Relaxed structures from a DFT study of Ru on Si's site in HfSiO4 (I41/amd)

They can include metastable forms and reference structures, such as a clean host or a free molecule. Learned potentials proposed many of the starting structures, and made any amorphous part.

A periodic cell (Hf42O168RuSi41, charge -2, atomic moments summing to 1.8 μB), relaxed in r2SCAN:
252
Lattice="-13.1625 0 5.9708 -6.5812 -13.1625 0 3.2906 3.2906 14.927" pbc="T T T"
O -4.502 -8.234 0.316
Si -3.288 -4.936 0.745
O -6.895 -10.21 0.818
O -3.291 -6.154 1.823
O -3.285 -3.717 1.822
O -9.849 -12.727 1.857
Ru -6.588 -11.515 2.239
Si -6.58 -4.937 2.232
Hf -3.269 -1.628 2.239
O -5.374 -8.247 2.621
O -1.206 -1.622 2.621
O -7.813 -8.243 2.671
O -5.353 -1.64 2.654
O -11.961 -11.507 3.333
O -7.794 -4.93 3.316
O -5.361 -4.932 3.311
O -7.892 -11.205 3.659
Si -6.574 -8.244 3.721
Hf -9.868 -4.94 3.726
Hf -3.289 -4.935 3.72
Si -6.57 -1.643 3.733
Hf -9.838 -11.5 3.811
O -3.302 -7.005 4.148
O -9.847 -2.867 4.123
O -3.277 -2.866 4.147
O -9.956 -9.417 4.163
O -9.869 -6.994 4.16
O -3.28 -0.437 4.161
O -13.168 -9.439 4.818
O -13.16 -7.013 4.814
O -6.579 -6.998 4.785
O -6.571 -2.864 4.805
O -6.579 -0.43 4.815
O -6.48 -9.397 4.867
O -0.102 -0.475 4.867
Hf -13.173 -11.517 5.225
Si -9.89 -8.211 5.236
Hf -13.158 -4.941 5.236
Hf -6.582 -4.94 5.214
Si -9.854 -1.66 5.214
Si -3.29 -1.653 5.233
Hf -6.589 -11.517 5.254
O -17.627 -11.416 5.58
O -11.082 -4.937 5.636
O -8.652 -4.929 5.637
O -4.506 -4.934 5.63
O -2.071 -4.936 5.631
O -15.231 -11.514 5.662
O -11.126 -11.513 5.68
O -8.69 -11.575 5.789
O -15.238 -8.236 6.302
O -11.096 -8.207 6.328
O -8.662 -8.237 6.305
O -4.487 -8.203 6.336
O -11.061 -1.729 6.287
O -2.095 -1.669 6.336
O -8.637 -1.647 6.291
O -4.514 -1.65 6.305
Hf -13.142 -1.604 6.645
Si -16.475 -11.509 6.726
Hf -13.17 -8.232 6.726
Hf -6.573 -8.231 6.708
Si -9.868 -4.932 6.718
Si -3.289 -4.935 6.707
Hf -6.583 -1.644 6.718
O -19.432 -12.822 6.792
Si -9.932 -11.528 6.782
O -13.172 -10.3 7.145
O -13.166 -6.166 7.136
O -6.586 -6.152 7.117
O -13.152 -3.736 7.119
O -6.582 -3.721 7.123
O -6.584 0.425 7.142
O -6.604 -10.283 7.167
O 0.002 0.413 7.166
O -16.482 -10.308 7.826
O -9.927 -10.299 7.847
O -9.869 -6.153 7.795
O -3.281 -6.147 7.787
O -9.86 -3.724 7.805
O -3.299 -3.721 7.79
O -9.892 0.414 7.776
O -3.369 0.42 7.86
Si -13.178 -11.521 8.222
Hf -16.473 -8.243 8.209
Hf -9.877 -8.226 8.22
Hf -3.285 -8.221 8.219
Si -13.16 -4.937 8.203
Si -6.585 -4.939 8.198
Hf -9.883 -1.633 8.207
Hf -3.298 -1.645 8.221
Si -0.01 1.646 8.216
O -14.389 -8.231 8.628
O -11.952 -8.226 8.636
O -7.805 -8.218 8.627
O -5.363 -8.22 8.631
O -7.797 -1.657 8.614
O -5.37 -1.652 8.627
O -1.221 -1.651 8.629
O -11.929 -1.631 8.641
O -14.38 -11.528 9.306
O -11.959 -11.513 9.306
O -14.378 -4.942 9.283
O -11.944 -4.949 9.286
O -7.797 -4.941 9.284
O -5.366 -4.942 9.27
O -1.228 1.638 9.299
O 1.217 1.653 9.28
O -18.446 -11.831 9.627
Si -13.173 -8.228 9.707
Si -6.586 -8.224 9.702
Hf -9.871 -4.936 9.697
Hf -3.287 -4.924 9.673
Si -13.168 -1.627 9.692
Si -6.59 -1.648 9.7
Si 0.003 -1.647 9.696
Hf -3.307 1.646 9.729
Hf -16.501 -11.534 9.774
O -16.466 -9.435 10.132
O -9.868 -9.439 10.137
O -9.872 -7.009 10.12
O -3.282 -7 10.105
O -9.872 -2.882 10.128
O -3.294 -2.847 10.102
O -9.793 -0.456 10.129
O -3.289 -0.423 10.137
O -13.165 -9.441 10.791
O -6.589 -9.446 10.773
O -13.169 -7.009 10.783
O -6.588 -7.006 10.778
O -13.164 -2.874 10.754
O -6.591 -2.866 10.775
O -6.581 -0.438 10.787
O -0.004 -0.433 10.777
Si -16.454 -8.219 11.204
Si -9.869 -8.219 11.207
Si -3.291 -8.219 11.188
Hf -13.159 -4.93 11.183
Hf -6.58 -4.939 11.185
Si -9.858 -1.662 11.202
Si -3.289 -1.645 11.201
Hf -6.587 1.642 11.187
Hf -0.006 1.641 11.184
O -2.062 -4.858 11.542
O -15.208 -11.521 11.645
O -11.088 -4.944 11.605
O -8.656 -4.946 11.607
O -4.505 -4.883 11.558
O -4.51 1.648 11.621
O -2.08 1.641 11.615
O -17.647 -11.46 11.756
O -4.524 -8.207 12.237
O -15.228 -8.222 12.275
O -11.088 -8.22 12.28
O -8.655 -8.219 12.288
O -8.652 -1.666 12.294
O -11.085 -1.636 12.271
O -4.508 -1.646 12.274
O -2.07 -1.647 12.273
Si -3.275 -4.881 12.622
Hf -13.159 -8.227 12.69
Hf -6.575 -8.238 12.696
Si -9.872 -4.941 12.685
Hf -13.174 -1.64 12.678
Hf -6.58 -1.648 12.688
Hf 0.003 -1.647 12.686
Si -3.291 1.646 12.697
Si -9.821 1.658 12.745
O -13.148 -10.299 13.107
O -6.601 -10.322 13.069
O -13.151 -6.153 13.094
O -6.569 -6.15 13.102
O -13.153 -3.721 13.084
O -6.599 -3.719 13.079
O -6.57 0.424 13.105
O 0 0.419 13.1
O -3.231 -6.123 13.616
O -3.291 -3.688 13.727
O -16.376 -10.291 13.82
O -9.869 -10.298 13.773
O -9.876 -6.155 13.767
O -9.877 -3.725 13.762
O -9.819 0.426 13.806
O -3.287 0.43 13.773
Hf -9.864 -8.225 14.193
Hf -3.29 -8.225 14.15
Si -13.152 -4.934 14.166
Si -6.595 -4.923 14.172
Hf -9.87 -1.653 14.186
Hf -3.289 -1.647 14.193
Si -6.563 1.643 14.18
Si -0.001 1.644 14.171
O -5.41 -8.33 14.537
O -14.371 -8.221 14.594
O -11.941 -8.228 14.595
O -7.808 -8.229 14.621
O -11.941 -1.651 14.593
O -7.794 -1.66 14.597
O -5.366 -1.647 14.59
O -1.213 -1.639 14.592
O -14.373 -4.932 15.232
O -7.815 -4.938 15.247
O -5.391 -4.853 15.246
O 1.213 1.653 15.243
O -11.941 -4.933 15.252
O -7.773 1.642 15.264
O -5.348 1.644 15.26
O -1.214 1.656 15.256
Hf -3.308 -4.976 15.597
Si -13.157 -8.228 15.675
Si -6.562 -8.235 15.685
Hf -9.867 -4.941 15.676
Si -6.577 -1.655 15.674
Hf -9.86 1.634 15.674
Hf -3.279 1.65 15.683
O -16.459 -9.444 16.094
O -9.874 -9.44 16.095
O -9.883 -7.01 16.092
O -9.871 -2.874 16.084
O -3.298 -2.846 16.073
O -9.867 -0.453 16.084
O -3.286 -0.416 16.093
O -13.156 -9.448 16.748
O -13.159 -7.003 16.741
O -6.565 -6.996 16.735
O -13.152 -2.86 16.748
O -6.571 -0.432 16.744
O -6.586 -2.861 16.762
Si -9.873 -8.223 17.178
Hf -6.569 -4.95 17.17
Hf -13.152 -4.931 17.15
Si -9.869 -1.662 17.168
Hf -6.571 1.643 17.16
O -11.098 1.566 17.526
O -8.651 1.59 17.541
O -11.082 -4.93 17.577
O -8.657 -4.93 17.574
O -4.496 1.651 17.58
O -15.22 -8.23 18.208
O -11.099 -8.226 18.249
O -11.088 -1.661 18.243
O -8.651 -1.659 18.244
Si -9.883 1.589 18.603
Hf -13.168 -8.214 18.667
Si -9.867 -4.937 18.659
O -13.141 -6.13 19.038
O -13.16 -3.711 19.069
O -6.591 2.857 19.072
O -9.928 2.834 19.59
O -9.868 0.393 19.703
Si -13.158 -4.935 20.141
O -11.944 -1.652 20.562

A periodic cell (Hf16O64RuSi15, charge -4), relaxed in r2SCAN with forces of up to 0.25 eV/Å left:
96
Lattice="6.5812 -6.5812 5.9708 6.5812 6.5812 5.9708 -6.5812 -6.5812 5.9708" pbc="T T T"
O 1.247 -1.916 2.565
O -1.225 -1.624 2.619
Si 0.098 -1.187 3.568
Hf 3.081 1.646 3.759
O 3.306 -2.894 4.135
O 3.305 -0.486 4.089
O 0.058 -2.73 4.762
O -0.268 -0.421 5.004
Hf -0.011 -4.775 5.177
Si 3.292 -1.665 5.194
O -4.504 -4.926 5.559
O 2.047 -4.917 5.625
O 4.449 -4.947 5.591
O 4.493 1.608 5.628
O -2.1 -4.962 5.674
O 2.063 1.444 5.741
O 4.498 -1.667 6.274
O 2.088 -1.624 6.282
Hf -0.035 -1.63 6.648
Hf 6.555 4.887 6.619
Si -3.365 -4.928 6.703
Si 3.272 -4.948 6.697
Hf 6.573 -1.798 6.689
Si 3.313 1.59 6.728
O 6.464 -6.334 6.863
O 6.62 -3.719 6.949
O 0.003 -6.131 7.098
O -0.02 -3.714 7.1
O 6.554 0.393 7.135
O 6.506 2.803 7.064
O 3.28 -6.173 7.758
O -3.638 -6.146 7.775
O -3.323 -3.722 7.773
O 3.3 -3.731 7.767
O 3.367 0.405 7.835
O 3.288 2.841 7.771
Hf -3.342 -8.262 8.184
Hf 3.336 -8.238 8.185
Si -0.018 -4.933 8.196
Hf 3.293 -1.668 8.182
Si 6.559 1.629 8.177
Ru 7.207 -5.562 8.525
O -1.226 -8.18 8.577
O 1.233 -8.181 8.586
O -1.232 -1.686 8.559
O 1.24 -1.715 8.591
O 5.35 -1.653 8.591
O 7.79 -1.622 8.649
O -1.258 -4.97 9.237
O 7.794 1.676 9.241
O 1.216 -4.933 9.255
O 5.356 1.699 9.286
O 5.384 -4.983 9.354
Si 0.001 -8.204 9.645
Si -0.01 -1.688 9.622
Hf 3.43 -4.945 9.682
O 7.863 -4.108 9.714
Si 6.54 -1.605 9.702
Hf 3.263 1.637 9.69
Hf 9.872 1.638 9.678
O 3.281 -9.449 10.091
O 3.293 -7.021 10.108
O 3.329 -2.863 10.092
O 10.002 -2.834 10.087
O 3.28 -0.436 10.099
O 9.86 -0.416 10.106
O -0.015 -0.451 10.631
O -0.019 -9.446 10.661
O -0.006 -7.013 10.74
O -0.039 -2.901 10.71
O 6.575 -0.329 10.721
O 6.297 -2.702 10.88
Hf 6.57 -4.887 11.106
Si 3.273 -8.239 11.176
Hf -0.032 -4.979 11.154
Si 3.281 -1.651 11.167
Si 9.861 -1.65 11.162
Hf -0.037 -11.521 11.274
O 2.029 -4.948 11.615
O 4.466 -4.899 11.629
O 2.051 -8.229 12.244
O 2.04 -1.723 12.191
O 8.62 -1.672 12.203
O 4.442 -8.297 12.29
O 11.047 -1.679 12.257
O 4.432 -1.532 12.309
Si 3.248 -4.949 12.674
Hf 6.546 -1.598 12.658
O 6.589 -3.673 13.131
O 6.558 -6.172 13.18
O 3.267 -6.17 13.749
O 3.292 -3.735 13.753
Hf 3.271 -8.254 14.171
Si 6.574 -4.916 14.178
O 5.337 -4.909 15.238
O 7.819 -4.924 15.22

A periodic cell (Hf16O64RuSi15, charge +3, atomic moments summing to 0.9 μB), relaxed in r2SCAN with forces of up to 0.30 eV/Å left:
96
Lattice="6.5812 -6.5812 5.9708 6.5812 6.5812 5.9708 -6.5812 -6.5812 5.9708" pbc="T T T"
O -1.19 -1.619 2.628
O 1.228 -1.604 2.62
Si 0.023 -1.621 3.717
Hf 3.458 1.658 3.737
O 3.321 -2.847 4.129
O 3.317 -0.405 4.135
O 0.022 -2.829 4.798
O 0.032 -0.358 4.756
Hf 0.017 -4.92 5.211
Si 3.314 -1.63 5.209
O -2.088 -4.923 5.616
O 2.117 -4.919 5.62
O 2.11 1.661 5.628
O 4.552 1.659 5.631
O -4.574 -4.93 5.696
O 4.589 -4.913 5.658
O 2.097 -1.628 6.289
O 4.54 -1.625 6.284
Si -3.289 -4.921 6.707
Si 3.326 -4.92 6.7
Hf 0.024 -1.652 6.702
Hf 6.603 -1.477 6.68
Si 3.326 1.66 6.709
Hf 6.607 4.797 6.679
O 6.531 -6.234 7.057
O 0.021 -6.133 7.099
O 0.019 -3.708 7.099
O 6.598 -3.61 7.058
O 6.606 0.474 7.119
O 6.602 2.847 7.12
O -3.295 -6.129 7.801
O 3.339 -6.13 7.791
O -3.288 -3.71 7.797
O 3.345 -3.716 7.799
O 3.329 0.446 7.786
O 3.334 2.876 7.787
Hf -3.264 -8.217 8.195
Hf 3.306 -8.218 8.196
Si 0.023 -4.921 8.166
Ru 6.609 -4.923 8.182
Hf 3.307 -1.625 8.195
Si 6.603 1.66 8.225
O -1.194 -8.194 8.602
O 1.238 -8.194 8.601
O 7.81 -1.654 8.596
O -1.194 -1.645 8.602
O 1.238 -1.649 8.603
O 5.394 -1.64 8.595
O -1.165 -4.923 9.27
O 1.216 -4.922 9.266
O 5.388 1.657 9.289
O 7.814 1.66 9.291
O 5.327 -4.964 9.358
O 7.892 -4.888 9.356
Si 0.022 -8.2 9.677
Hf 3.174 -4.92 9.708
Si 0.022 -1.641 9.677
Si 6.601 -1.641 9.689
Hf 3.337 1.658 9.684
Hf 9.867 1.662 9.68
O 3.295 -9.434 10.106
O 3.308 -6.988 10.103
O 3.312 -2.854 10.103
O 9.901 -2.855 10.103
O 3.298 -0.41 10.103
O 9.904 -0.411 10.105
O 6.59 -2.907 10.723
O 0.02 -9.418 10.758
O 0.024 -6.975 10.756
O 0.022 -2.867 10.756
O 0.024 -0.424 10.759
O 6.606 -0.433 10.772
Hf 0.014 -11.502 10.998
Si 3.311 -8.212 11.18
Hf 0.025 -4.921 11.176
Si 3.311 -1.63 11.18
Si 9.895 -1.631 11.18
Hf 6.605 -4.922 11.346
O 2.076 -4.919 11.598
O 4.52 -4.919 11.601
O 2.085 -8.207 12.256
O 4.532 -8.202 12.254
O 2.086 -1.636 12.255
O 4.528 -1.634 12.259
O 8.675 -1.641 12.257
O 11.121 -1.636 12.256
Si 3.3 -4.921 12.679
Hf 6.601 -1.608 12.672
O 6.608 -6.143 13.099
O 6.607 -3.698 13.099
O 3.291 -6.137 13.755
O 3.293 -3.705 13.755
Hf 3.318 -8.204 14.162
Si 6.606 -4.921 14.16
O 5.382 -4.922 15.221
O 7.825 -4.918 15.228

A periodic cell (Hf16O64RuSi15, charge +3, net moment 1 μB), relaxed in HSE06 with forces of up to 0.35 eV/Å left:
96
Lattice="6.5812 -6.5812 5.9708 6.5812 6.5812 5.9708 -6.5812 -6.5812 5.9708" pbc="T T T"
O 0.388 0.354 1.163
O 1.205 -1.69 2.649
O -1.204 -1.578 2.625
Si -0.007 -1.634 3.727
Hf 3.327 1.643 3.73
O 3.335 -2.881 4.129
O 3.262 -0.438 4.138
O -0.011 -2.849 4.803
O -0.006 -0.393 4.785
Hf 0.012 -4.936 5.231
Si 3.281 -1.664 5.21
O -4.477 -4.937 5.588
O 2.351 -4.928 5.569
O 2.045 1.645 5.638
O 4.47 1.646 5.612
O -2.052 -4.934 5.652
O 4.974 -4.907 6.338
O 2.067 -1.653 6.289
O 4.496 -1.671 6.293
Si -3.28 -4.937 6.703
Hf -0.01 -1.662 6.712
Hf 6.562 -1.484 6.683
Si 3.267 1.646 6.708
Hf 6.566 4.812 6.699
Si 3.388 -4.93 6.805
O 0.028 -6.141 7.102
O 0.031 -3.737 7.1
O 6.531 0.473 7.128
O 6.532 2.842 7.127
O 7.007 -3.568 7.155
O 3.174 -6.15 7.841
O -3.344 -6.135 7.796
O -3.361 -3.736 7.793
O 3.299 0.435 7.78
O 3.296 2.857 7.78
O 3.204 -3.723 7.864
Ru 6.448 -4.878 8.067
Hf -3.296 -8.223 8.196
Hf 3.264 -8.23 8.21
Si -0.043 -4.938 8.176
Hf 3.263 -1.638 8.212
Si 6.542 1.659 8.224
O -1.224 -8.212 8.616
O 1.19 -8.249 8.621
O -1.224 -1.672 8.611
O 5.379 -1.727 8.588
O 1.191 -1.633 8.621
O 7.785 -1.603 8.624
O 5.187 -5.135 9.176
O -1.261 -4.932 9.242
O 1.107 -4.934 9.31
O 7.691 -4.915 9.327
O 5.364 1.65 9.312
O 7.761 1.649 9.283
Hf 9.79 1.649 9.572
Si -0.02 -8.236 9.696
Hf 3.079 -4.932 9.731
Si 6.568 -1.66 9.699
Si -0.021 -1.649 9.692
Hf 3.318 1.648 9.669
O 3.288 -9.44 10.105
O 3.256 -7.008 10.123
O 3.268 -2.862 10.13
O 9.847 -2.85 10.106
O 3.295 -0.431 10.102
O 9.914 -0.406 10.101
O 6.536 -2.916 10.735
O -0.018 -9.446 10.792
O -0.033 -7.002 10.762
O -0.032 -2.867 10.77
O -0.023 -0.435 10.781
O 6.568 -0.447 10.773
Hf 0.111 -11.536 11.029
Si 3.276 -8.228 11.188
Hf -0.065 -4.928 11.175
Si 3.279 -1.639 11.19
Si 9.861 -1.626 11.181
Hf 6.559 -4.945 11.337
O 4.459 -4.933 11.549
O 2.007 -4.933 11.615
O 2.055 -8.208 12.259
O 4.489 -8.242 12.267
O 2.056 -1.649 12.258
O 4.489 -1.626 12.272
O 8.639 -1.65 12.251
O 11.074 -1.608 12.267
Si 3.261 -4.934 12.641
Hf 6.566 -1.635 12.688
O 6.505 -6.148 13.123
O 6.508 -3.731 13.119
O 3.267 -6.142 13.721
O 3.267 -3.727 13.721
Hf 3.291 -8.225 14.166
Si 6.517 -4.938 14.19
O 7.78 -4.941 15.2
O 5.342 -4.938 15.328

A periodic cell (Hf16O64RuSi15, charge +2, net moment 2 μB), relaxed in HSE06 with forces of up to 0.35 eV/Å left:
96
Lattice="6.5812 -6.5812 5.9708 6.5812 6.5812 5.9708 -6.5812 -6.5812 5.9708" pbc="T T T"
O -1.203 -1.621 2.644
O 1.203 -1.62 2.644
Si 0 -1.634 3.734
Hf 3.414 1.645 3.752
O 3.296 -2.856 4.147
O 3.301 -0.425 4.153
O 0 -2.845 4.808
O -0.002 -0.394 4.79
Hf 0.001 -4.937 5.226
Si 3.293 -1.644 5.224
O -2.092 -4.936 5.641
O 2.092 -4.937 5.642
O -4.544 -4.937 5.663
O 4.544 -4.937 5.662
O 2.092 1.644 5.656
O 4.522 1.645 5.652
O 2.081 -1.64 6.301
O 4.512 -1.637 6.297
Si -3.303 -4.937 6.716
Si 3.303 -4.937 6.716
Hf 0.001 -1.666 6.712
Hf 6.58 -1.523 6.699
Si 3.303 1.644 6.731
Hf 6.581 4.814 6.698
O 6.579 -6.214 7.038
O 6.581 -3.656 7.038
O 0 -6.147 7.12
O 0 -3.727 7.119
O 6.582 0.457 7.139
O 6.582 2.834 7.14
O -3.313 -6.141 7.805
O 3.315 -6.14 7.806
O -3.317 -3.734 7.806
O 3.316 -3.733 7.805
O 3.307 0.434 7.804
O 3.307 2.855 7.804
Hf -3.289 -8.228 8.211
Hf 3.29 -8.228 8.208
Si 0 -4.937 8.183
Ru 6.582 -4.935 8.211
Hf 3.289 -1.646 8.209
Si 6.581 1.645 8.238
O -1.21 -8.211 8.616
O 1.211 -8.211 8.617
O -1.21 -1.663 8.616
O 1.211 -1.663 8.617
O 5.378 -1.671 8.615
O 7.785 -1.671 8.614
O -1.188 -4.936 9.281
O 1.189 -4.937 9.281
O 5.372 1.644 9.301
O 7.79 1.644 9.301
O 5.301 -4.939 9.382
O 7.862 -4.945 9.382
Si 0 -8.215 9.69
Hf 3.168 -4.936 9.72
Si 0 -1.658 9.69
Si 6.582 -1.659 9.704
Hf 3.31 1.644 9.709
Hf 9.853 1.644 9.712
O 3.285 -9.437 10.118
O 3.282 -7.006 10.123
O 3.281 -2.867 10.123
O 9.881 -2.868 10.123
O 3.285 -0.436 10.119
O 9.878 -0.436 10.118
O 0 -9.426 10.765
O 0 -6.996 10.769
O 0.001 -2.877 10.77
O 6.582 -2.902 10.756
O 0 -0.447 10.765
O 6.581 -0.449 10.779
Hf -0.001 -11.518 11.054
Si 3.288 -8.225 11.196
Hf 0 -4.936 11.195
Si 3.289 -1.649 11.196
Si 9.875 -1.649 11.195
Hf 6.582 -4.937 11.338
O 2.06 -4.937 11.622
O 4.489 -4.937 11.626
O 2.07 -8.218 12.268
O 4.5 -8.222 12.274
O 2.07 -1.655 12.269
O 4.501 -1.653 12.273
O 8.662 -1.652 12.272
O 11.093 -1.656 12.268
Si 3.279 -4.937 12.702
Hf 6.582 -1.627 12.681
O 6.582 -6.15 13.118
O 6.582 -3.723 13.117
O 3.274 -6.147 13.775
O 3.274 -3.727 13.775
Hf 3.292 -8.226 14.183
Si 6.582 -4.936 14.181
O 5.368 -4.936 15.244
O 7.795 -4.936 15.245

A periodic cell (Hf16O64RuSi15, charge +1, net moment 1 μB), relaxed in HSE06 with forces of up to 0.16 eV/Å left:
96
Lattice="6.5812 -6.5812 5.9708 6.5812 6.5812 5.9708 -6.5812 -6.5812 5.9708" pbc="T T T"
O -1.2 -1.608 2.637
O 1.21 -1.622 2.652
Si -0.001 -1.637 3.731
Hf 3.378 1.638 3.756
O 3.295 -2.861 4.15
O 3.31 -0.434 4.149
O -0.002 -2.856 4.798
O -0.026 -0.423 4.813
Hf -0.001 -4.94 5.22
Si 3.293 -1.647 5.223
O 4.511 -4.966 5.629
O -4.511 -4.914 5.632
O -2.081 -4.937 5.647
O 2.081 -4.944 5.645
O 2.094 1.643 5.676
O 4.521 1.641 5.651
O 2.078 -1.642 6.296
O 4.506 -1.634 6.299
Si -3.3 -4.939 6.715
Si 3.3 -4.941 6.713
Hf -0.005 -1.664 6.706
Hf 6.581 -1.571 6.688
Si 3.309 1.642 6.737
Hf 6.586 4.854 6.689
O 6.672 -6.203 6.974
O 6.489 -3.676 6.974
O 0.002 -6.15 7.117
O 0 -3.731 7.118
O 6.58 0.442 7.14
O 6.582 2.841 7.14
O -3.31 -6.151 7.793
O 3.327 -6.141 7.807
O -3.327 -3.739 7.809
O 3.311 -3.731 7.794
O 3.313 0.43 7.809
O 3.318 2.857 7.806
Hf -3.29 -8.232 8.207
Hf 3.295 -8.227 8.212
Si 0 -4.94 8.186
Ru 6.582 -4.939 8.219
Hf 3.29 -1.649 8.209
Si 6.582 1.641 8.228
O -1.211 -8.208 8.608
O 1.217 -8.203 8.61
O -1.216 -1.677 8.611
O 1.211 -1.673 8.607
O 5.372 -1.676 8.622
O 7.783 -1.691 8.608
O -1.196 -4.94 9.277
O 1.197 -4.94 9.277
O 5.371 1.642 9.297
O 7.791 1.64 9.298
O 7.861 -5.039 9.434
O 5.302 -4.846 9.434
Si 0.002 -8.212 9.678
Hf 3.204 -4.939 9.731
Si -0.001 -1.669 9.68
Si 6.583 -1.663 9.702
Hf 3.305 1.646 9.712
Hf 9.858 1.638 9.707
O 3.297 -9.434 10.111
O 3.285 -7.008 10.125
O 3.273 -2.866 10.118
O 9.878 -2.871 10.124
O 3.286 -0.437 10.12
O 9.866 -0.447 10.111
O 0.002 -9.427 10.739
O -0.002 -0.453 10.74
O -0.001 -7 10.765
O 0 -2.881 10.766
O 6.609 -2.877 10.783
O 6.585 -0.444 10.77
Hf 0.001 -11.521 11.09
Si 3.288 -8.228 11.193
Hf 0.002 -4.941 11.196
Si 3.289 -1.652 11.193
Si 9.875 -1.653 11.194
Hf 6.58 -4.941 11.306
O 2.06 -4.94 11.623
O 4.489 -4.942 11.649
O 2.069 -8.227 12.262
O 4.496 -8.235 12.275
O 2.076 -1.665 12.269
O 4.504 -1.657 12.265
O 11.093 -1.654 12.264
O 8.669 -1.646 12.276
Si 3.273 -4.942 12.709
Hf 6.584 -1.636 12.679
O 6.581 -6.158 13.118
O 6.583 -3.723 13.118
O 3.264 -6.158 13.777
O 3.268 -3.728 13.779
Hf 3.287 -8.235 14.174
Si 6.581 -4.94 14.181
O 5.364 -4.941 15.242
O 7.8 -4.939 15.241

A periodic cell (Hf16O64RuSi15, charge -1, net moment 1 μB), relaxed in HSE06 with forces of up to 0.11 eV/Å left:
96
Lattice="6.5812 -6.5812 5.9708 6.5812 6.5812 5.9708 -6.5812 -6.5812 5.9708" pbc="T T T"
O -1.207 -1.596 2.648
O 1.207 -1.595 2.648
Si 0 -1.624 3.728
Hf 3.284 1.644 3.793
O 3.285 -2.851 4.147
O 3.307 -0.433 4.157
O 0 -2.865 4.782
O 0 -0.462 4.858
Hf 0.001 -4.938 5.226
Si 3.293 -1.645 5.224
O -4.477 -4.937 5.595
O 4.476 -4.937 5.595
O -2.074 -4.937 5.667
O 2.073 -4.937 5.668
O 4.527 1.644 5.662
O 2.106 1.645 5.77
O 2.087 -1.652 6.302
O 4.504 -1.631 6.293
Si -3.313 -4.937 6.723
Si 3.313 -4.937 6.723
Hf 0.001 -1.662 6.699
Hf 6.58 -1.651 6.657
Hf 6.58 4.947 6.659
O 6.579 -6.197 6.826
O 6.579 -3.67 6.821
Si 3.343 1.645 6.772
O 0 -6.143 7.116
O 0 -3.731 7.116
O 6.582 0.433 7.146
O 6.582 2.86 7.147
O -3.339 -6.144 7.803
O 3.34 -6.145 7.802
O -3.341 -3.73 7.803
O 3.342 -3.729 7.802
O 3.355 0.423 7.833
O 3.356 2.865 7.833
Hf -3.304 -8.214 8.211
Hf 3.304 -8.214 8.208
Si 0.001 -4.937 8.203
Ru 6.584 -4.927 8.21
Hf 3.304 -1.66 8.209
Si 6.581 1.646 8.218
O -1.22 -8.163 8.587
O 1.221 -8.162 8.587
O -1.221 -1.71 8.588
O 1.221 -1.71 8.589
O 5.374 -1.695 8.617
O 7.789 -1.696 8.617
O -1.213 -4.937 9.273
O 1.214 -4.937 9.274
O 5.376 1.645 9.305
O 7.787 1.645 9.305
Si 0 -8.175 9.648
O 5.319 -4.946 9.597
O 7.846 -4.947 9.598
Si 0 -1.697 9.65
Si 6.581 -1.669 9.697
Hf 3.306 1.644 9.722
Hf 9.857 1.644 9.725
Hf 3.3 -4.937 9.76
O 3.296 -9.431 10.118
O 3.275 -7.014 10.127
O 3.277 -2.86 10.127
O 9.886 -2.861 10.127
O 3.296 -0.443 10.118
O 9.866 -0.442 10.118
O 0.001 -9.412 10.65
O 0.001 -0.46 10.652
O 0 -6.99 10.759
O 0 -2.881 10.76
O 6.581 -2.834 10.823
O 6.581 -0.43 10.752
Hf -0.001 -11.518 11.113
Si 3.289 -8.226 11.196
Hf 0 -4.935 11.195
Si 3.289 -1.648 11.196
Si 9.874 -1.648 11.195
Hf 6.582 -4.939 11.278
O 2.055 -4.937 11.631
O 4.476 -4.936 11.74
O 2.077 -8.212 12.264
O 4.494 -8.234 12.274
O 2.077 -1.661 12.265
O 11.086 -1.661 12.264
O 4.495 -1.641 12.273
O 8.667 -1.641 12.272
Si 3.239 -4.937 12.742
Hf 6.582 -1.631 12.667
O 6.581 -6.171 13.139
O 6.581 -3.703 13.138
O 3.226 -6.157 13.803
O 3.226 -3.717 13.804
Hf 3.277 -8.242 14.183
Si 6.582 -4.937 14.181
O 5.347 -4.937 15.223
O 7.815 -4.937 15.224
